Simulation summary

Crystal & Space group & Method & Result & experiment \\
\hline
Fr2ThI6 & Fm-3m, No. 225 & r²SCAN+rVV10 shifted to the HSE06 gap & static index of refraction (electronic only) 2.00; high-frequency relative permittivity 4.00; index of refraction at 589 nm 2.08; Abbe number 16; optical absorption edge at 1 μm⁻¹ (direct transitions only) 4.06 eV; calculated onset–gap separation (E_onset − E_gap) 0.19 eV & - \\
Y2ScVO6 & R3, No. 146 & r²SCAN+U shifted to the HSE06 gap & static index of refraction (electronic only) 2.00; high-frequency relative permittivity 4.01; index of refraction at 589 nm 2.04; Δn (long-wavelength limit) 0.048; refractive-index anisotropy at 589 nm 0.049; Abbe number 35 & - \\
K2Au2UTe4 & C2/m & r²SCAN+rVV10 shifted to the HSE06 gap & static index of refraction (electronic only) 2.97; high-frequency relative permittivity 8.81; index of refraction at 589 nm 3.10; Δn (long-wavelength limit) 0.389; refractive-index anisotropy at 589 nm 0.149; optical absorption edge at 1 μm⁻¹ (direct transitions only) 1.27 eV & - \\
Sr2Ca2Sb2S & I4/mmm, No. 139 & r²SCAN+rVV10 shifted to the HSE06 gap & static index of refraction (electronic only) 2.82; high-frequency relative permittivity 7.96; index of refraction at 589 nm 3.48; Δn (long-wavelength limit) 0.118; refractive-index anisotropy at 589 nm 0.235; optical absorption edge at 1 μm⁻¹ (direct transitions only) 1.69 eV & - \\
Cs2VO4H & Cmc2_1, No. 36 & r²SCAN shifted to the HSE06 gap & static index of refraction (electronic only) 1.71; high-frequency relative permittivity 2.91; index of refraction at 589 nm 1.74; Δn (long-wavelength limit) 0.031; refractive-index anisotropy at 589 nm 0.035; Abbe number 32 & - \\
NaCaTaS4 & P2_1/m, No. 11 & r²SCAN+rVV10 shifted to the HSE06 gap & static index of refraction (electronic only) 2.26; high-frequency relative permittivity 5.09; index of refraction at 589 nm 2.39; Δn (long-wavelength limit) 0.088; refractive-index anisotropy at 589 nm 0.108; Abbe number 13 & - \\
Cu2O & Fd-3m, No. 227 & r²SCAN shifted to the HSE06 gap & static index of refraction (electronic only) 1.76; high-frequency relative permittivity 3.09; index of refraction at 589 nm 1.82; optical absorption edge at 1 μm⁻¹ (direct transitions only) 4.36 eV; calculated onset–gap separation (E_onset − E_gap) 1.71 eV; optical absorption edge at 10 μm⁻¹ (direct transitions only) 4.89 eV & Cu2O (Pn-3m): electronic permittivity 6.46; Cu2O (cuprite, Pn-3m): refractive index 2.849 (298 K, red light) \\
Fr2Cu3SnF12 & R-3m, No. 166 & r²SCAN shifted to the HSE06 gap & static index of refraction (electronic only) 1.50; high-frequency relative permittivity 2.24; index of refraction at 589 nm 1.51; Δn (long-wavelength limit) 0.066; refractive-index anisotropy at 589 nm 0.074; Abbe number 63 & - \\
CsLiTiCl6 & P312, No. 149 & r²SCAN+rVV10 shifted to the HSE06 gap & static index of refraction (electronic only) 1.79; high-frequency relative permittivity 3.19; index of refraction at 589 nm 1.86; Δn (long-wavelength limit) 0.005; refractive-index anisotropy at 589 nm 0.013; Abbe number 14 & - \\
Be2Sn2AsP3 & C2 & r²SCAN shifted to the HSE06 gap & static index of refraction (electronic only) 3.14; high-frequency relative permittivity 9.87; index of refraction at 589 nm 3.57; Δn (long-wavelength limit) 0.138; refractive-index anisotropy at 589 nm 0.234; optical absorption edge at 1 μm⁻¹ (direct transitions only) 2.35 eV & - \\
Cs2CrRhS4 & C2/c, No. 15 & r²SCAN+rVV10 shifted to the HSE06 gap & static index of refraction (electronic only) 2.88; high-frequency relative permittivity 8.30; index of refraction at 589 nm 2.90; Δn (long-wavelength limit) 0.995; refractive-index anisotropy at 589 nm 1.682; optical absorption edge at 1 μm⁻¹ (direct transitions only) 1.00 eV & - \\
CO2 & P42/mnm & r²SCAN+rVV10 shifted to the HSE06 gap & static index of refraction (electronic only) 1.51; high-frequency relative permittivity 2.29; index of refraction at 589 nm 1.52; Δn (long-wavelength limit) 0.251; refractive-index anisotropy at 589 nm 0.260; Abbe number 68 & CO2 (solid, Pa-3): refractive index 1.41 (at 589 nm) \\